Simulation summary

Formula; Symmetry; System; experiment; Theory; Computed energy band gap [eV]
orthorhombic NaSrTa2O6; Cmmm; -1% biaxial strain in the (001) plane; -; LDA; 0.00
Ba3CdF8; Pm; -; -; HSE06@PBE; 6.93
tetragonal Bi2Te; P4/nmm; -; -; LDA; 0.00
tetragonal TiPdGe; P4/nmm; on the lattice of MoPdGe; -; PBEsol; 0.00
Li2TaNbO6; R3; -; -; HSE06; 5.00
orthorhombic Sn4SSe3; Imma; -; Sn4SSe3 (alloy, Pnma): band gap 0.94 eV (300 K); PBEsol; 0.00
trigonal InGaAsSb; P3m1; -; -; PBEsol+D3(BJ); 0.00
NiPt; R-3m; on the lattice of NiCu; unstrained Pt0.5Ni0.5 (alloy, disordered fcc, Fm-3m): band gap 0 eV (a metal, no gap); LDA; 0.00
trigonal CdZnSSe; P3m1; -; Cd0.5Zn0.5S0.5Se0.5 (wurtzite, P63mc): band gap 2.45 eV (film, 300 K, optical transmission); HSE06@PBE; 1.83
β-disodium disulfide; -; at 2 GPa; -; PBE; 1.31
orthorhombic Ga2PAs; Pmn2_1; +1% biaxial strain in the (001) plane; unstrained Ga2PAs (alloy, F-43m): band gap 2.0 eV (300 K); HSE06@PBE; 1.83
rhombohedral In2Ga3N5; R3m; -; In2Ga3N5 (alloy, P63mc): band gap 2.05 eV (film, optical transmission); r2SCAN+rVV10; 0.49